Computed values

We ran r2SCANh on Sr2LuTaO6 [Fm-3m] and found that its calculated band gap is 4.96 eV.
We ran r2SCAN meta-GGA on Ti2CoNi [Fm-3m] and found that its largest atomic moment is 1.44 μB, its magnetisation is 0.05 T, its size of the spin polarisation at Fermi level is 3 % and its lead of parallel spins over the best other order is 56.1 meV per magnetic atom.
When AlVO4 [P6_422] is calculated with DFT (PBE), the formation energy is -2.64 eV per atom.
Experimentally, CdTe (F-43m) has a volume of 34.01 Å³/atom (diffraction). When sphalerite-type CdTe is calculated with DFT (PBE), the volume is 36.2 Å³ per atom.